crystal	symmetry	system	method	remark	result	measured
CoSi3Zr3	C2/m, #12	-	r2SCAN	-	ΔH_f -0.92 eV/atom	-
MgNiSiO4	Imma	-	r2SCAN+U	-	ΔH_f -2.59 eV/atom	-
Hf15MoO32	Cm, #8	-	r2SCAN	-	ΔH_f -3.56 eV/atom	-
AgInMg2S4	Cm, #8	(010) surface	the study of adsorption in HSE06 (starting from r2SCAN's structures)	-	HSE06 adsorption energy of CO -0.46 eV	-
AsSSc2	P63/mmc, #194	(10-10) surface	r2SCAN	-	surface energy γ 0.95 J/m^2	-
PrTe6U	Amm2, #38	-	r2SCAN+D4	4f moments left out; the magnetic order is undecided	total magnetic moment per atom 0.34 μB per atom	-
yttrium aluminium monoclinic	P21/c, #14	-	an estimate of Ce³⁺'s light (r2SCAN+U ΔSCF and a learned potential's force constants)	-	estimated Ce³⁺ Stokes shift 0.19 eV; predicted full width at half maximum of each of the two Ce³⁺ emission sub-bands at 300 K 184 meV	-
TaTe6Zr2	C2/m, #12	-	vdW-DF-cx	-	total magnetic moment per atom 0.00 μB per atom	-
ordered Mg0.75Cd0.25S	P-4m2, #115	neutral cadmium-site vacancy (V_Cd)	r2SCAN+rVV10	-	change in net spin moment caused by a single vacancy 0.00 μ_B	-
Fe2Zn5	P4/mbm, #127	-	revTPSS	-	ΔH_f 0.01 eV/atom	-
Ge4Ni6Sc	R-3m, #166	(10-11) surface	r2SCAN	-	electron work function 3.93 eV	-
CuS4Ti2	R-3m, #166	-	r2SCAN	the magnetic order is undecided	maximum local magnetic moment 0.73 μ_B; saturation magnetisation μ_0M_s 0.09 T; unsigned degree of spin polarisation at E_F 86 %; E(lowest non-FM order) − E(FM) 1 meV per magnetic atom	-
FeSi-type GaPd	-	-	LDA	-	volume 14.1 A^3/atom	volume 14.68 Å³/atom (295 K, diffraction)
B11 CuTi	-	-	r2SCAN+rVV10	-	volume 14.0 A^3/atom	volume 14.22 Å³/atom (diffraction)
MgZn2Se3	Cc	-	r2SCAN+rVV10	-	theoretical density 4.59 g/cm^3; energy relative to competing phases 18 meV atom⁻¹; atomisation energy per atom 3.23 eV/atom	-
O16P3PtY4	P1, #1	-	HSE06	-	theoretical direct gap E_g^dir 2.07 eV	-
Cd3IrLa3	R-3, #148	(11-20) surface	r2SCAN	-	r2SCAN E_ads(CH4, molecular) -0.15 eV	-
CeRu3Ta2	P4/mmm, #123	-	r2SCAN	-	theoretical bandgap energy 0.00 eV	-
Ca8In15O32Sb	R-3m, #166	-	r2SCANh	-	ΔH_f -2.20 eV/atom	-
Al2Ba6O10	I4/m, #87	-	HSE06	-	electron complexity factor (HSE06) 2.2; HSE06 electron effective mass along the lightest direction 0.68 m_0; largest principal electron effective mass (HSE06) 2.00 m_0; minimum same-k energy spacing from the lowest conduction band to the next near the conduction band minimum in HSE06 1.86 eV; assured electron complexity factor (HSE06) 2.2; assured electron density-of-states effective mass (HSE06) 2.03 m_0	-
AlC2Hf4	Cmcm, #63	dilute Si dopant	r2SCAN	-	enthalpy of solution of Si substituting for C 0.08 eV; solution energy of Si on the C site at saturation 2.08 eV; relaxation volume of Si on the C site 14.1 Å³	-
CaCdO2	R-3m, #166	-	r2SCAN+rVV10	-	ΔH_f -2.31 eV/atom	-
Bi3TeS6	P21/m	(211) surface	r2SCAN+rVV10	-	surface energy γ 0.36 J/m^2	-
ordered ZnTe0.25S0.75	Pmm2, #25	-	HSE06+D3	-	volume 21.1 A^3/atom	-
terbium orthothiophosphate	I41/acd, #142	-	the study of doping limits (r2SCAN, against HSE06's band edges)	-	n-type Fermi-level pinning position below the conduction band edge 0.76 eV; p-type Fermi level limit above E_v 0.17 eV	-
BiCaCl6K	P-31c, #163	-	HSEsol	-	ΔH_f -1.83 eV/atom	-
tungsten hexaazide	P-3, #147	interstitial hydrogen (H_i)	r2SCAN+rVV10, against HSE06's band edges	-	ionization energy of the deepest defect level, measured from the nearer band edge 0.85 eV; donor ionization energy 0.85 eV; acceptor ionization energy 2.55 eV; defect formation energy of interstitial hydrogen in the +1 charge state for E_F at the top of the valence band -1.01 eV	-
Al3C5Zr3	P63/mmc, #194	interstitial lithium (Li_i)	r2SCAN	-	E_b of one added Li atom -1.33 eV; insertion voltage for a single Li atom -1.33 V; effective volume of one added lithium atom 5.0 Å³; change in total magnetic moment of the cell on adding one Li atom 0.00 μ_B	-
O11Sb2Ti4	C2/c, #15	face: (0 0 1)	a search for surface states (r2SCAN)	may differ on a face or cut of like energy	theoretical band gap at the surface 2.28 eV	-
Bi16Ca16Mg7Mo	P1, #1	-	r2SCAN+rVV10	-	volume 30.7 A^3/atom	-
Hf3In5	Cmmm	-	r2SCAN	-	bulk modulus 95 GPa	-
CrGdO6Te	P-31c, #163	-	r2SCAN	-	total magnetic moment per atom 0.00 μB per atom	-